CrRh₂Te₄ in C2/m, -3% biaxial strain in the (100) plane, other dimensions held
functional: r2SCAN
calculated energy band gap: 0.00 eV

In₂ZrBr₆ in P-31m, at 3 GPa
functional: r2SCAN+rVV10
calculated energy band gap: 1.13 eV

BaAuP in P-6m2
functional: TPSS
calculated energy band gap: 0.00 eV

FeB-type MnB, +1.5% uniaxial strain along [010]
functional: optPBE-vdW
calculated energy band gap: 0.00 eV
expt.: unstrained MnB (Pnma): band gap 0 eV (a metal, no gap)

MoPd₃Si₅ in P3m1, on the lattice of MoNi3Si5
functional: HSE06
calculated energy band gap: 0.00 eV

Ti₂P₂O₉ in P2₁/c
functional: HSE06
calculated energy band gap: 4.80 eV

Y₂Cu₂Se in P-6m2, on the lattice of Y2Cu2Te
functional: HSE06
calculated energy band gap: 0.00 eV

NaBiS₂ in I4₁/amd, +0.5% uniaxial strain along [110]
functional: PBEsol
calculated energy band gap: 0.74 eV
expt.: NaBiS2 (alloy, Fm-3m): band gap 1.4 eV (nanostructure, optical absorption)

BaCaBiBr in R-3m, on the lattice of BaCaSbBr
functional: HSE06
calculated energy band gap: 2.48 eV

NiRhF₆ in R-3, on the lattice of GeRhF6
functional: HSE06
remark: doubtful
calculated energy band gap: 1.95 eV

UPt₂Al₃ in P6/mmm
functional: LDA
remark: not the ground state
calculated energy band gap: 0.00 eV

NbS₃-I, +0.8% biaxial strain in the (001) plane
functional: HSE06+D3
calculated energy band gap: 1.19 eV
expt.: unstrained NbS3 (P-1): band gap 1.0 eV (photoconduction edge)

C₄H₆N₂Te₄ in P-1, at 1 GPa
functional: LC-ωPBE
calculated energy band gap: 5.38 eV

AgCuBi₂O₂Se₂ in P-4m2
functional: sX-LDA
calculated energy band gap: 1.19 eV

FePtAgCu in I-4m2
functional: vdW-DF2
calculated energy band gap: 0.00 eV

Hg3MgS2Se2 in Cmm2
functional: B1WC
calculated energy band gap: 0.92 eV

rock salt ZnO in Fm-3m, +1.5% uniaxial strain along [001]
functional: PBEsol+D3
calculated energy band gap: 0.73 eV
expt.: unstrained ZnO (wurtzite, P63mc): band gap 3.4 eV (300 K)

RuIrNi2Al4 in Pmm2, +0.75% biaxial strain in the (001) plane
functional: PBEsol
calculated energy band gap: 0.00 eV

Ru₉Al in P-6m2
functional: BLYP
calculated energy band gap: 0.00 eV

ErAuAg in I4mm
functional: r2SCAN
calculated energy band gap: 0.00 eV

La2CuO4 in Cmce
functional: vdW-DF
calculated energy band gap: 0.00 eV

C32H22Br2O2 in P-1
functional: HISS
calculated energy band gap: 4.11 eV

chalcopyrite CuAlS₂, +1% biaxial strain in the (001) plane
functional: HLE17
calculated energy band gap: 2.81 eV
expt.: unstrained CuAlS2 (I-42d): band gap 3.49 eV (300 K, optical)

Zr₄Pt₄SiGe₃ in Pm
functional: HSE06
calculated energy band gap: 0.00 eV

Cd₂ZnSSe₂ in Cmc2₁, +1.2% uniaxial strain along [100]
functional: HSE06
calculated energy band gap: 2.01 eV

LaTa₂Fe₃ in P4/mmm, spins alternating (100) planes
functional: r2SCAN
calculated energy band gap: 0.00 eV

SnZnSi2O6 in R3
functional: HSE06
calculated energy band gap: 3.75 eV

Al₄ZrTi₂O₁₂ in R-3, +3% uniaxial strain along [11-20]
functional: HSE06
calculated energy band gap: 4.62 eV

IrSn₂ in Fm-3m, -1.5% biaxial strain in the (110) plane
functional: HSE12s
calculated energy band gap: 0.00 eV
expt.: unstrained IrSn2 (Fm-3m): band gap 0 eV (a metal, no gap)

Sc₂AsPO₆ in R3m
functional: vdW-DF2
calculated energy band gap: 3.35 eV

MoSe₂ in P2₁/m, -3.6% biaxial strain in the (001) plane, other dimensions held
functional: HSE06+D3(BJ)
calculated energy band gap: 0.00 eV
expt.: MoSe2 (P63/mmc): band gap 1.1 eV (n-type)

SnPtSSe3 in P3m1, +0.75% shear strain between [0001] and [11-20]
functional: r2SCAN+rVV10
calculated energy band gap: 0.45 eV